First-principles data

At the r2SCAN+rVV10 level, the (210) surface of Sr$_{3}$BN$_{3}$ (P4/mmm) shows a surface energy γ of 0.89 J m-2.
According to DD-RSH-CAM with spin-orbit coupling, Ba$_{2}$CaO$_{2}$I$_{2}$ (I4/mmm) has an offset of the lowest direct gap above the band gap calculated with DD-RSH-CAM of 0.26 eV.
At the the study of doping limits (r2SCAN+rVV10, against HSE06's band edges) level, AlSiTe (R$\bar{3}$m) shows a p-type Fermi level limit above E$_{v}$ of -0.63 eV, an n-type doping limit below the conduction band minimum of 0.39 eV and a minimum of the electron and hole doping limits of -0.63 eV.
At the r2SCAN+U level, Ba$_{2}$Fe$_{2}$O$_{5}$ (Cccm) shows a site magnetic moment (max.) of 3.91 μB, a spontaneous magnetization of 0.00 T and an energy change from FM to the most stable non-FM ordering of -268.2 meV per magnetic atom. Experiment gives BaFeO2.5 (monoclinic vacancy-ordered perovskite, P21/c) an ordered moment of 3.8 μB (for Fe, 300 K, neutron powder diffraction).
At the DFT (r2SCAN) level, SiO2 (Ia-3d) shows an elastic shear modulus of 30 GPa and a tensile modulus of 80 GPa. When SiO2 (amorphous) is measured, the Young's modulus is 75 GPa (fibre). When SiO2 (amorphous, fused quartz) is measured, the shear modulus is 31.2 GPa (298 K).
At the r2SCAN+rVV10 level, Cs$_{5}$Ga$_{2}$Al$_{3}$Te$_{10}$ (I4/mcm) shows an elastic shear modulus of 13 GPa and a tensile modulus of 32 GPa.
At the r2SCAN+rVV10 level, OsInGaAl (Pmn2$_{1}$) shows a magnetization M of 0.00 μ_B/atom.
According to r2SCAN+rVV10, KCo$_{4}$Ga$_{5}$ (P4/nmm) has an average volume per atom of 17.1 A^3/atom.
According to RPBE, the (100) surface of La4AlTe3 (Pm-3m) (remark: on the La2AlTe side of (100), next to Al and La) has a dissociation barrier of adsorbed N$_{2}$ (RPBE) of 0.46 eV and a RPBE energy of N$_{2}$ fragments coadsorbed on neighboring sites of -2.72 eV.
According to DFT (r2SCAN), the (112) surface of Mg$_{2}$NiRhSb$_{2}$ (P$\bar{4}$m2) (without spin polarization) has a surface energy γ of 1.07 J m-2.
At the DFT (r2SCAN) level, SmZnAsO (P4/nmm) shows an elastic shear modulus of 41 GPa and a tensile modulus of 106 GPa.
At the G0W0@r2SCAN level, MgZnO$_{2}$ (P2/m) shows a theoretical minimum direct gap minus fundamental gap from G0W0, excluding exciton binding of 0.00 eV.
According to DFT (r2SCAN), La$_{2}$O$_{2}$(O$_{2}$) (P2$_{1}$/c) has a magnetization M of 0.00 μ_B/atom.
According to RPBE, the (100) surface of TiNb$_{2}$O$_{3}$ (P4/mmm) (slab: large) has an energy of hydrogen adsorption with the revised Perdew–Burke–Ernzerhof (RPBE) functional of -0.39 eV.
At the DFT (r2SCAN) level, the (100) surface of Ni3Ta7O20 (Cmmm) shows a surface energy γ of 0.79 J m-2.
According to the study of a defect (r2SCAN, against HSE06's band edges), interstitial H (H$_{i}$) in orthorhombic Cu$_{4}$SnS$_{4}$ has a ΔE$_{f}$ of the defect at midgap under optimal growth conditions for its formation of 1.17 eV.
At the r2SCAN+U level, NiHfO$_{3}$ (R$\bar{3}$) shows a site magnetic moment (max.) of 1.72 μB, a spontaneous magnetization of 0.00 T and an energy change from FM to the most stable non-FM ordering of -2 meV per magnetic atom.
According to hybrid DFT (HSE06), Ag2BiBr2F3 (C2/m) has an average volume per atom of 25.4 A^3/atom.
According to DFT (r2SCAN), HfW$_{2}$N$_{4}$ (Pbcn) has an elastic shear modulus of 155 GPa and a tensile modulus of 394 GPa.
At the DFT (PBEsol) level, SrIrSi4 (Pmma) shows an average volume per atom of 17.7 A^3/atom.
According to hybrid DFT (HSE06), KTaMoO6 (Cc) has a ΔE$_{f}$ of -2.41 eV/atom.
At the DFT (r2SCAN) level, Be$_{9}$C$_{3}$N$_{2}$ (P2/m) shows a magnetization M of 0.00 μ_B/atom.
At the r2SCAN+rVV10 level, TaHS$_{2}$ (P3m1) shows a theoretical band gap E$_{g}$ of 0.00 eV.
According to DFT (r2SCAN), Lu$_{3}$CuSiS$_{7}$ (P6$_{3}$) has a magnetization M of 0.00 μ_B/atom.